Calculated properties

When ordered ZnS0.5Se0.5 (P3m1) is calculated with LDA, the mean atomic volume is 20.2 Å³/atom. When ordered Ga0.75Al0.25P (R3m) is calculated with PBEsol, the calculated direct gap Eg,dir is 1.701 eV. We ran GW (G0W0 from PBE) on In2GaP3 (I-4m2) (-3% (001) biaxial strain) and found that its calculated energy gap is 1.58 eV. We ran Stillinger-Weber (force field) on Cd2Zn2TeSe3 (Fmm2) (remark: without LO-TO splitting) and found that its top zone-centre optical mode is 306 cm-1. When ordered TiSi0.5Ge0.5 (C2/m) (-1% (001) biaxial strain) is calculated with r2SCAN (remark: without LO-TO splitting), the top zone-centre optical mode is 362 cm-1. When Ga2InPAs2 (I-4m2) is calculated with PBEsol, the average electron effective mass is 0.03 m_e. When wurtzite CuCl (P63mc) is calculated with PBE, the mean atomic volume is 20.1 Å³/atom. In the lab, it shows a volume of 21.25 Å³/atom (diffraction). When WSnS4 (P-6m2) is calculated with vdW-DF-cx, the enthalpy of formation is -0.64 eV per atom. When CdVO3 (Pm-3m) (at 12 GPa) is calculated with r2SCAN, the calculated energy gap is 0.00 eV. We ran PBEsol on HfTiIr2Si4 (Pm) (-2% biaxial strain in the (001) plane) and found that its D(E) averaged from about 0.2 eV below to about 0.2 eV above EF is 0.557 states/eV per atom, its elastic strain energy is 10.04 meV per atom and its average in-plane normal stress (+ tensile, − compressive) is -5.597 GPa. When InGaAlN3 (Cmc2_1) is calculated with MACE-MPA-0 (machine-learned potential), the polycrystalline shear modulus in the Voigt-Reuss-Hill approximation is 81.77 GPa and the Hill-averaged Young's modulus is 207.6 GPa. We ran PBEsol on TiPtSi (Pnma) (+2% biaxial strain in the (010) plane) and found that its softest optical mode frequency at q = 0 (negative if unstable) is 76.77 cm-1. When Fe2GaO4 (Imma) (-1.2% (001) biaxial strain) is calculated with PBE, the net magnetization is 0.07 μB/atom. Measurements on unstrained Fe2GaO4 (spinel, Fd-3m) find a saturation moment per atom of 0.667 μB (slowly cooled). When bct Sn (I4/mmm) is calculated with PET-OMat-S (machine-learned potential), the mean atomic volume is 27.8 Å³/atom. Experiment gives it a volume of 29.51 Å³/atom (diffraction). When cubic perovskite PbSnO3 (Pm-3m) (on the lattice of CaSnO3) is calculated with GLLB-SC, the average electron effective mass is 0.31 m_e. We ran r2SCAN on ordered Ge0.75Si1.25C (Pm) and found that its D(E) averaged from about 0.4 eV below to about 0.4 eV above EF is 0.159 states/eV per atom. We ran PBEsol on TaVS5 (Pm) (at 3 GPa) and found that its D(E) averaged from about 0.2 eV below to about 0.2 eV above EF is 0.442 states/eV per atom. We ran PBEsol on ordered Ga0.125Al0.875P (Pm) (under uniaxial strain of -2% in the [010] direction) and found that its calculated energy gap is 1.48 eV. We ran PBE+U on Na4Cr3CoO8 (P2/m) and found that its maximum spin magnetic moment on a single atom is 2.940 μB. We ran SevenNet-0 (machine-learned potential) on LaLuO3 (P3m1) (remark: without LO-TO splitting) and found that its top zone-centre optical mode is 516 cm-1. We ran PBEsol on CdCoO2 (P-4m2) (remark: not the ground state) and found that its polycrystalline longitudinal elastic wave velocity vl is 4.844 km/s, its transverse elastic wave velocity in the polycrystal is 1.622 km/s and its Debye temperature from elastic constants is 231.1 K. We ran PBEsol on PdNi3Ge4 (Pm) (-0.8% biaxial strain in the (010) plane) and found that its length of lattice vector a is 5.415 angstrom, its lattice parameter b is 3.486 angstrom, its unit cell dimension c is 5.820 angstrom, its calculated density is 8.664 g/cm^3, its average distance from each atom to its closest neighbor is 2.359 angstrom and its shortest center-to-vertex distance in the Ni coordination polyhedron is 2.295 angstrom. When L12 Ni3Fe (Pm-3m) is calculated with revPBE, the net magnetization is 1.23 μB/atom. When it is measured, the saturation moment per atom is 1.2 μB (Cu3Au type, 0 K, ordered state). When CrN (I4/mmm) (-1.5% (001) biaxial strain) is calculated with r2SCAN, the D(E) averaged from about 0.4 eV below to about 0.4 eV above EF is 0.215 states/eV per atom and the maximum spin magnetic moment on a single atom is 2.542 μB. When unstrained CrN (orthorhombic antiferromagnetic, Pnma) is measured, the ordered moment is 2.36 μB (for Cr, neutron diffraction). When Fe2RuNi (R-3m) (in the Fe2CoNi lattice) is calculated with PBEsol, the mean magnitude of the group velocity on the Fermi surface is 2.859 10⁵ m/s and the maximum spin magnetic moment on a single atom is 1.654 μB. When W3TiS3Se5 (P3m1) is calculated with PBE+D3(BJ), the mean atomic volume is 19.1 Å³/atom. When GaN (P6_3/mmc) (at 1.5 GPa) is calculated with WC, the hole conductivity effective mass (directional harmonic mean) is 1.551 m_e. As measured, GaN (wurtzite, P63mc) at ambient pressure has a hole mass of 0.8 m_e. We ran PBEsol on FeTi2P2Cl2 (Cm) (remark: doubtful: the average over energy may be far from the value at the Fermi level itself, and can even change the other way) and found that its D(E) averaged from about 0.2 eV below to about 0.2 eV above EF is 0.699 states/eV per atom. When Au2ZnSnS4 (I-42m) is calculated with PET-MAD-S 1.6 (machine-learned potential) (remark: without LO-TO splitting), the top zone-centre optical mode is 309 cm-1. When laurite (RuS2) (under uniaxial strain of -3% in the [111] direction) is calculated with PET-OMAD-S (machine-learned potential), the mean atomic volume is 14.3 Å³/atom. As measured, unstrained RuS2 (Pa-3) has a volume of 14.72 Å³/atom (diffraction). When Al (Fm-3m) is calculated with PBEsol, the D(E) averaged from about 0.2 eV below to about 0.2 eV above EF is 0.384 states/eV per atom, the mean magnitude of the group velocity on the Fermi surface is 14.91 10⁵ m/s and the melting temperature Tm is 997.9 K. In experiments on Al (Fm-3m), the melting point is 660.2 °C (99.996% pure). We ran SevenNet-l3i5 (machine-learned potential) on In2GaAlO6 (P-6m2) (at 2 GPa) (remark: without LO-TO splitting) and found that its top zone-centre optical mode is 687 cm-1.